Task: estimate the vdW-DF-C09 result for CrPt5 (Pm) (+2.4% uniaxial strain along [010]).
Answer: near-Fermi-level density of states (DOS, window half-width ≈ 0.4 eV) 1.232 states/eV per atom and maximum local spin moment 2.670 μB

Q: What does vdW-DF-cx give for B2 iron rhodium?
A: The volume per atom is 13.2 A^3/atom.
Experiment gives it a volume of 13.41 Å³/atom (diffraction).